First-principles data

When Zn3MgO4 in P-43m (at p = 8 GPa) is calculated with DD-r²SCANH, the theoretical lowest direct band-gap energy E_dir is 4.069 eV. Experimentally, Mg0.25Zn0.75O (alloy, wurtzite, P63mc) has a band gap of 3.8 eV (film, 300 K, optical absorption). When WCd2MgN4 in I-42m is calculated with M11, the theoretical lowest direct band-gap energy E_dir is 8.650 eV.